Simulation summary

According to GGA-PBEsol, MnWP₂ in #194 has a magnetic moment per atom of 0.38 μB per atom.
At the MGGAC level, YLuH2ClI3 in P3m1 (1 + 1 superlattice) shows a computed band gap of 3.85 eV.
According to SevenNet-0 (machine-learned potential), tin diselenide in #122 (remark: doubtful: it relaxed to a cell whose proportions differ from the given one's by over 8%) has a volume of 33.3 Å³/atom. In the lab, SnSe2 (P-3m1) shows a volume of 25.74 Å³/atom (diffraction).
At the r²SCAN level, YZn₂Ga₂ in #129 shows a volume of 17.9 Å³/atom.